Task: estimate the HSE06 hybrid DFT result for a Cu-on-Zr substitution (Cu_{Zr}) in polar orthorhombic ZrO2 (μi = μi(pure element) for every species) (remark: a hybrid suits this metal reservoir poorly; not checked against measurements).
Answer: defect formation energy E^f for a mid-gap Fermi level 9.20 eV, favored charge state for the Fermi level at the gap center -2 e, E_f(q = +4, EF = E_VBM) 8.11 eV, E_f(q = +3, EF = E_VBM) 8.72 eV, E_f(q = +1, EF = E_VBM) 10.73 eV and E_f(q = -1, EF = E_VBM) 13.34 eV

Q: What does PBEsol on r²SCAN+rVV10 geometries give for a slab of hexagonal wurtzite Al0.67Sc0.33N(0001) in contact on both sides with the (0001) surface of short-circuited rhenium electrodes (single-domain film 8 cation planes thick, atomically sharp interfaces, less abundant cation ordered in zigzag chains, hexagonal close-packed rhenium strained to match the film) (remark: the same calculation in HSE06 missed its lab check)?
A: The electron injection barrier at the electrode from which the polarization points away is 0.95 eV, the electron barrier height for polarization directed toward the interface is 1.06 eV, the hole barrier height for polarization directed away from the interface is 1.90 eV and the hole Schottky barrier height with polarization pointing toward the interface is 1.78 eV.

Q: What does rev-vdW-DF2 give for Cl in place of one Ru atom 4.2 Å below the Ru(0001) surface (remark: this method missed its lab check on pure metals)?
A: The substitution energy of Cl for Ru (Cl referenced to gas-phase HCl minus ½ H2, Ru to solid Ru) is 4.26 eV.

Task: estimate the ωB97M-V/SMD//B3LYP-D4 with 12 explicit outer waters result for aqueous [Sc(C2H5O7P2)(OH)(H2O)3]⁻ (octahedral, singlet, ligand bound by 2 phosphoryl O, protonated at alcohol O and phosphoryl O; ligand, in any protonation state: 1-hydroxyethane-1,1-diphosphonate).
Answer: sum of IAO charges on the outer-shell water molecules -0.16 e

Q: What does r²SCAN with a full core hole give for an O atom (neighbours Ga at 1.82 Å (which has 4 O), Zn at 2.02 Å (5 O), In at 2.10 Å (6 O)) in amorphous InGaZnO4 (defect-free, quenched sample 5, 1 eV broadening, energy scale calibrated to ZnO's measured peak) (remark: such values missed their lab check; a learned potential made the glass)?
A: The O K-edge absorption onset at a cross section of 0.25 Mb is 531.76 eV, the O K-edge XAS centroid (528–548 eV) is 538.51 eV, the O K-edge XAS peak position (1st of 3 peaks) is 533.6 eV, the position of the 2nd of 3 oxygen K-edge absorption peaks is 539.0 eV and the photon energy at the 3rd of 3 O K-edge absorption maxima is 543.0 eV.

Task: estimate the rev-vdW-DF2 result for the dissociation step *CH2C → *CH2 + *C on the (321) facet of Mo.
Answer: transition-state C–C bond length for the bond being broken 2.18 Å, TS imaginary mode frequency with a frozen slab (absolute value) 384 cm⁻¹, total net Bader charge of the adsorbed species in the TS geometry -1.53 e and ZPE difference between transition state and initial state -0.09 eV

Task: estimate the r²SCAN+rVV10 result for bis(ethylcyclopentadienyl)ruthenium adsorbed on a full inhibitor layer of (dimethylamino)dimethyl(3,3,3-trifluoropropyl)silane (bound by SiMe2(C2H4CF3)(NMe2) + H* → SiC5H10F3* + C2H7N; 0.7 per nm²) on model SiOCH: methylated a-SiO2, 2.8 Si-CH3 nm⁻², 1.4 OH nm⁻² (1.45 nm² supercell) (remark: one patch of a glass that a learned potential made; the slab may have a lower form).
Answer: smallest adsorbate–substrate H–H separation 2.17 Å, precursor Ru height above the top non-hydrogen atom of the undisturbed layer 0.3 Å and Q_Bader(adsorbate) 0.01 e

Task: estimate the ωB97M-V/SMD//B3LYP-D4 result for the first transition state of W-O bond breaking in the aqueous etching of WO3 by H3PO4 (modeled with the WO2(OH)-OWO2OH cluster) (3 further explicit waters, etchant at 1 mol/L, a path on which the metal first binds the new group; at this point: W-O forms).
Answer: Wiberg bond index of the W–O bond to the leaving group 0.98, partial charge on the central W from IAO population analysis 2.13 e, net atomic charge of the leaving O from IAO population analysis -0.80 e and W-O Wiberg bond order (forming bond) 0.04

Q: What does LAK ΔSCF on r²SCAN geometries give for an O atom (neighbours Zn at 2.04 Å (which has 4 O), Zn at 2.05 Å (4 O), In at 2.11 Å (5 O), In at 2.16 Å (5 O); 2.51 Å from the defect) at an O vacancy holding two H (charge 0; as two H on metals; the missing O was bonded to 3 In and 1 Zn; nearest metals In at 2.0 Å, In at 2.5 Å, Zn at 2.5 Å, In at 2.7 Å and In at 2.8 Å) in amorphous In-Ga-Zn oxide (In:Ga:Zn = 5:1:3) (remark: not checked against measurements; a learned potential made the glass; includes a lasting rearrangement of the glass)?
A: The EB(O 1s) − ⟨EB(O 1s, defect-free film)⟩ is 0.19 eV.

Task: estimate the RPBE result for Al2 Cu1 Mg1 (Cmcm).
Answer: a 4.0483 Å, cell parameter along the b axis 9.3789 Å and c-axis length 7.1884 Å
In the lab, Al2 Cu1 Mg1 (Cmcm) shows a = 4.012, b = 9.265, c = 7.124 Å (diffraction, on the paper's own axes).

Task: estimate the r²SCAN with HSE06 band edges result for an As-on-F substitution (As_{F}) in alpha-AlF3 (R-3c) (μi = μi(pure element) for every species) (remark: not converged with the cell's size; not checked against measurements).
Answer: defect formation energy E^f for a mid-gap Fermi level 9.83 eV and favored charge state for the Fermi level at the gap center 1 e

Q: What does r²SCAN-D4/SMD//B3LYP-D4 with no outer waters give for the aqueous conversion of HP2O7³⁻ (singlet, protonated at phosphoryl O) to HP2O7³⁻ (singlet, closed by a hydrogen bond from an acidic OH to another of its oxygens, protonated at phosphoryl O) (ligand, in any protonation state: pyrophosphate) (remark: not checked against measurements)?
A: The standard Gibbs energy change (ΔG°, 25 °C) is -17.9 kJ mol⁻¹.

Q: What does ωB97M-V//r²SCAN+rVV10 give for the reaction Hf* + 4 F* + 2 CO(g) → Hf vacancy + HfF4(CO)2(g) at a top Hf atom (originally bonded to 5 F and 1 O) on a-HfO2 surface, F surface density 6.7 nm⁻² (1.19 nm² surface cell) (remark: not checked against measurements; one patch of a glass that a learned potential made; the surface is metastable, as it has a lower form)?
A: The net reaction energy per atom removed is 3.93 eV.

Q: What does r²SCAN ΔSCF on r²SCAN+rVV10 geometries give for a Cl atom (bonded to B) of intact adsorbed BCl3 on amorphous Al2O3 with a surface fluorine density of 7.2 nm⁻² (adsorption density 0.90 nm⁻²) (remark: not checked against measurements; one small patch, and a learned potential made the glass; the surface is metastable, as it has a lower form; partly dissociated, with a bond stretched by over 18%; at best metastable, as a reacted form is lower; a bond of the surface opens)?
A: The Cl 2p3/2 BE shift (reference: Cl attached to B in BCl3 vapor) is -1.28 eV, the Cl 2p3/2 binding-energy shift excluding final-state relaxation, relative to Cl bound to B in gaseous BCl3 is -0.54 eV and the Cl 2p3/2 core-level shift minus its initial-state part, relative to Cl bonded to B in gas-phase BCl3 is -0.74 eV.

Task: estimate the transition-state theory on RPBE//r²SCAN+rVV10 result for the reaction In (second layer) + Ge (top layer) → In (top layer) + Ge (second layer) (direct exchange between the top two layers; the two bonded atoms swap places directly, with no adatom or vacancy to help) on clean Ge(001)-(2×1) (2.56 nm² surface cell) (remark: not checked against measurements).
Answer: log10 k (s⁻¹) for barrier crossing starting from an intermediate, 300 °C 9.8, log10 k (s⁻¹) for barrier crossing starting from an intermediate, 400 °C 10.3 and log10 k (s⁻¹) for barrier crossing starting from an intermediate, 500 °C 10.7

Q: What does rev-vdW-DF2 give for SiCl2N(C(CH3)(NCH3))(CH3) adsorbed on Ru/Si-terminated CsCl-type RuSi(110)?
A: The shortest N–Si bond length between adsorbate and surface is 1.89 Å, the shortest Si–Ru bond length between adsorbate and surface is 2.33 Å, the d_max(C-N) within the adsorbate is 1.47 Å, the C–C bond length in the adsorbate is 1.50 Å, the length of the N–Si bond in the adsorbed state is 1.85 Å and the length of the Si–Cl bond in the adsorbed state is 2.12 Å.

Task: estimate the HSE06 on r²SCAN geometries result for an O atom (bonded to 2 In, 1 Ga and 1 Zn at 1.93 to 2.30 Å) in amorphous mixed oxide of indium, gallium and zinc in the atomic proportions 1:1:2 (sample 5, generated by quenching, no defect introduced) (remark: such values missed their lab check; a learned potential made the glass).
Answer: ¹⁷O C_Q -2.20 MHz

Task: estimate the scalar-relativistic r²SCAN result for a pair of neutral He and Ru atoms in vacuum (lowest-energy electronic solution found).
Answer: energy of the HOMO with the atoms 1.3 Å apart -3.45 eV, energy of the HOMO with the atoms 1.4 Å apart -3.34 eV, energy of the HOMO with the atoms 1.5 Å apart -3.23 eV, energy of the HOMO with the atoms 1.6 Å apart -3.12 eV, energy of the HOMO with the atoms 1.8 Å apart -4.15 eV and energy of the HOMO with the atoms 2 Å apart -4.32 eV

Task: estimate the PBEsol on r²SCAN+rVV10 geometries result for perovskite-type SrTiO3 ((001) film clamped to the lattice of SrIrO3, space group Ima2, pseudocubic axes a ≤ b) (remark: this method missed its lab check).
Answer: ε∞,aa 5.98, clamped-ion permittivity along the b axis 5.98 and c-axis electronic dielectric constant 6.23

Q: What does PBEsol on r²SCAN geometries give for Nb on Ta's site in amorphous Ta2N (mean over sites) (remark: not checked against measurements; a learned potential made the glass; sites were chosen for an easy hop of the host's atom)?
A: The dopant–vacancy pair binding energy, adjacent Ta vacancy, positive if attractive is 0.09 eV, the activation barrier for a jump into an adjacent vacant Ta site is 0.64 eV and the difference in vacancy-mediated diffusion activation energy from Ta self-diffusion, taken as barrier difference less vacancy binding energy is -0.15 eV.

Q: What does r²SCAN+SOC + Boltzmann transport give for L12 ScRh3 (remark: the same calculation in r2SCAN missed its lab check)?
A: The EMFP at 295 K (ρλ product / phonon-limited resistivity) is 4.96 nm and the current-weighted electron mean free path at 295 K is 6.33 nm.

Task: estimate the DFT (PBEsol) result for wurtzite AlN alloyed with Mg and Zr at 16.7% and 16.7% of the cation sites, respectively (film orientation (0001), +1% biaxial strain, Al32Mg8Zr8N48 simulation cell, one quasi-random structure) (remark: the same calculation in r2SCAN+rVV10 missed its lab check).
Answer: high-frequency relative permittivity ε∞ perpendicular to c 5.41 and optical dielectric constant along the c-axis 5.70

Q: What does r2SCAN meta-GGA give for a substitutional Pd atom (Pd_{Si}) in Si (lowest-energy structure taken separately for each charge) (remark: the spin is unsure)?
A: The lowest eigenvalue of the elastic dipole tensor in charge state 0 (positive for lattice expansion) is -5.7 eV, the second-largest principal component of the elastic dipole tensor for charge state 0 (positive if the defect expands the lattice) is -5.7 eV and the largest principal value of the elastic dipole tensor in charge state 0 (positive for lattice expansion) is 8.2 eV.

Task: estimate the HSE06 hybrid DFT result for Ge2 Ni1 Y1 (Cmcm) (r²SCAN meta-GGA geometry, axes labelled b, c, a from longest to shortest).
Answer: G/A (ballistic) across (111) 0.541 ×10¹⁵ S/m²